Computed values

| Formula | Symmetry | Case | Method | Remark | Result | experimental value |
|---|---|---|---|---|---|---|
| monoclinic AgNCO | P2_1/m, #11 | - | r²SCAN+D3(BJ) | - | a-axis lattice constant 3.286 Å; c 5.596 Å; mass per unit volume 4.416 g/cm³; average nearest-neighbor distance 1.425 Å; conventional-cell β 92.70 °; mean O NN distance 1.194 Å | a = 5.474, b = 6.378, c = 3.417 Å (neutron powder diffraction, on the paper's own axes), density 4 g/cm³ (293 K) |
| orthorhombic La5Ge2Te | Fmmm, #69 | neutral V(Te), 32 atoms per supercell, pure elements as reference | DFT-PBEsol | - | energy of formation 4.12 eV | - |
| cubic perovskite KFeF3 | - | O(F), x_O = 4.17% | MS-PBEl | - | density of states within about 0.4 eV of the Fermi energy 0.238 states/eV per atom; spin polarization near the Fermi level -98.99 %; total spin magnetic moment of the cell 33 μB; highest spin magnetic moment among all atomic sites 3.831 μB | - |
| tetragonal GaAl4As3Sb2(100) | I-4m2, #119 | 8.3 Å thick | hybrid DFT (HSE06) | - | CBM depth below vacuum 3.96 eV | - |
| orthorhombic CaAuInGa(110) | Cmc2_1, #36 | 4.2 Å thick | DFT-PBEsol | - | E_vac − E_F 3.08 eV | - |
| monoclinic K2CdSnS4 | C2, #5 | I(S) (site 2 of 2), x_I = 25% | TPSS | - | total spin magnetic moment of the cell 0.987 μB; highest spin magnetic moment among all atomic sites 0.318 μB | - |
| orthorhombic In2Ga5As6Sb | Imm2, #44 | neutral V(As) (site 2 of 6), 28-atom supercell | DFT (r2SCAN) | - | average nearest-neighbor outward relaxation at the defect site -0.176 Å; largest displacement of a host atom 0.760 Å | - |
| orthorhombic Fe2Ni | Pnma, #62 | - | PET-OMat-S (machine-learned potential) | without LO-TO splitting | highest phonon wavenumber at q = 0 (without LO–TO splitting) 293 cm^-1 | - |
| rock-salt TiC | Fm-3m, #225 | Nb(Ti), on 1 of 27 sublattice sites | DFT (r2SCAN) | - | a-axis lattice constant 4.334 Å; doped-site bond distance d_avg, averaged over the 6 nearest neighbours 2.187 Å; relative change in volume per atom 0.454 % | - |
| orthorhombic La2ScPd4Sb3 | C222, #21 | - | rev-vdW-DF2 | - | density of states within about 0.4 eV of the Fermi energy 0.514 states/eV per atom | - |
| monoclinic Al6N2P3As | Cm, #8 | neutral V(P) (site 2 of 3), 36-atom supercell | DFT (r2SCAN) | - | average nearest-neighbor outward relaxation at the defect site -0.167 Å; largest displacement of a host atom 0.355 Å | - |
| monoclinic Hg2Zn2S3Se(010) | Cm, #8 | 4.0 Å thick | hybrid DFT (HSE06) | - | surface energy γ 0.19 J/m² | - |
| LaPdHg | P31m | Co substituting for Pd (next to 6 Hg and 3 La), 1 in 9 | r²SCAN+rVV10 | - | density of states within about 0.4 eV of the Fermi energy 0.663 states/eV per atom; spin polarization near the Fermi level -2.72 %; total spin magnetic moment of the cell 1.527 μB; highest spin magnetic moment among all atomic sites 1.787 μB | - |
| antiferroelectric KCN | - | - | revM06 | - | calculated max. energy gap near E_F 8.904 eV; calculated energy gap between occupied and unoccupied states 8.904 eV | - |
| Cr3Si-type Nb3Pt | - | Pb(Nb), x_Pb = 16.7% | DFT (r2SCAN) | - | density of states within about 0.4 eV of the Fermi energy 0.806 states/eV per atom | - |
| monoclinic AgCdAlTe3(010) | Cm, #8 | 4.4 Å thick | PET-OMat-S (machine-learned potential) | - | surface energy γ 0.18 J/m² | - |
| orthorhombic Li2ZrO3(100) | Cmmm, #65 | 8.4 Å thick | hybrid DFT (HSE06) | - | ionization energy 6.68 eV | - |
| CdBe2HgTe4 | I-42m | - | WC | doubtful: it includes the strain energy of another functional's geometry | E_form -0.26 eV atom⁻¹ | - |
| cubic Ta2WMn | Fm-3m, #225 | Cr(W), x_Cr = 25% | DFT (r2SCAN) | - | density of states within about 0.4 eV of the Fermi energy 0.688 states/eV per atom | - |
| Mg3SSe2 | Immm | (010) surface, 10.7 Å film | DFT (r2SCAN) | - | CBM depth below vacuum 2.71 eV | - |
| tetragonal BaSrBiF2(100) | I4mm, #107 | 8.2 Å thick | DFT (LDA) | doubtful: it includes the strain energy of another functional's geometry | surface energy γ 0.66 J/m² | - |
| tetragonal AgCl | P4_2/mnm, #136 | Cd(Ag), on 1 of 16 sublattice sites | hybrid DFT (HSE06) | doubtful: it includes the strain energy of another functional's geometry | substitution energy 0.65 eV | - |
| monoclinic Ga5AlAs2Sb4 | Pm, #6 | neutral V(Ga) (site 1 of 5), 24 atoms per supercell, pure elements as reference | PET-MAD-S 1.6 (machine-learned potential) | - | energy of formation 2.49 eV | - |
| Ca2TiGeO6 | I4/m | - | B3PW91 | doubtful: it includes the strain energy of another functional's geometry | ΔE_mix vs. I4/mcm CaTiO3 and I4/mcm CaGeO3 -21.55 meV per atom | - |